Simulation summary

At the MACE-MPA-0 (machine-learned potential) level, gold indium antimonide (Au4In3Sb) in #13 shows a mean atomic volume of 22.6 Å³ per atom.
According to PET-MAD-S 1.6 (machine-learned potential), NaBaSrO6At in #216 has a mean atomic volume of 14.8 Å³ per atom.
Experiment gives CO2 (Pa-3) a volume of 14.82 Å³/atom (150 K, diffraction). According to rVV10, carbon dioxide-III (remark: doubtful: two programs disagree under rVV10) has a mean atomic volume of 14.0 Å³ per atom.
According to MACE-MPA-0+D3(BJ) (machine-learned potential), NdAgSeTe in #166 has a mean atomic volume of 27.9 Å³ per atom.